DFT results

formula, symmetry, functional, remark, formation energy [eV per atom], measured
tetragonal Zn2Cd3S4Te, I-4m2, DFT (r2SCAN), -, -0.78, -
monoclinic Hf3Zr3N6S2O, Cm, DFT (r2SCAN), -, -2.04, -
tetragonal Ge5SiN8, I-4, PBE+D3, doubtful: it includes the strain energy of another functional's geometry, -0.29, -
Ti4Ge2Ni5Si, C2, DFT (r2SCAN), -, -0.38, -
hexagonal InTe, P-6m2, optB86b-vdW, doubtful: it includes the strain energy of another functional's geometry, -0.28, "InTe (I4/mcm): formation enthalpy -71.2 kJ/mol (298.15 K, direct synthesis in a calorimetric bomb)"
orthorhombic GePb2SiC3Sn, Pmm2, DFT (PBEsol), -, 0.89, -
L12 NbCo3, Pm-3m, DFT (PBEsol), -, -0.22, "NbCo3 (phase not stated): formation enthalpy -14.1 kcal/mol, or -0.153 eV/atom (298 K)"
monoclinic CdZnO2, Cm, DFT (PBE), -, -1.20, -
MoCrS2Se2, P3m1, MACE-MPA-0+D3(BJ) (machine-learned potential), -, -0.69, -
tetragonal CoPtSi4, P4/mmm, MACE-MPA-0 (machine-learned potential), -, -0.44, -
BaFe2Al9, P6/mmm, DFT (PBE), doubtful: it includes the strain energy of another functional's geometry, -0.31, -
monoclinic Mg5HgSTe3Se2, Cm, DFT (PBE), doubtful: it includes the strain energy of another functional's geometry, -0.92, -